DFT results

1. rhombohedral CrCl₃ [R3̄, No. 148]: HSE06 sizes of the largest moments within atomic spheres (Cr) 2.77 μB; vs expt.: ordered moment 2.86 μB (for Cr, at 5.5 K, by neutron diffraction, on a single crystal)
2. KPbCo₂Br₈ [R3̄, No. 148]: HSE06 sizes of the largest moments within atomic spheres (Co) 2.59 μB, sizes of the largest moments within atomic spheres (Pb) 0.11 μB, sizes of the largest moments within atomic spheres (Br) 0.10 μB